First-principles data

formula; space group; case; method; work function [eV]; observed
alpha-Mg; -; (0001) slab; r2SCAN; 3.81; work function = 3.84 eV (hcp, (0001) face)
orthorhombic MnFe5Co6; Immm; (123) slab; r2SCAN; 4.91; -
tetragonal Hf2TaGe2; P4/mbm; (221) slab; r2SCAN; 4.06; -
tetragonal TiW8; I4/mmm; (211) slab; r2SCAN; 4.39; -